hybrid DFT (HSE06) predicts that neutral Ti on the Mo site in Ti3Mo2Al (space group P4/mmm) (calculated in a cell of 24 atoms) has a density of states within about 0.4 eV of the Fermi energy of 0.679 states/eV per atom.
DFT (r2SCAN) predicts that Fe2B (space group I4/mcm) has a density of states within about 0.4 eV of the Fermi energy of 0.490 states/eV per atom, a spin polarization ratio near the Fermi energy of -33.71 % and a largest local magnetic moment (spin contribution) of 2.317 Bohr magnetons. As measured, it has an ordered moment of 1.9 μB (tetragonal CuAl2-type, for Fe).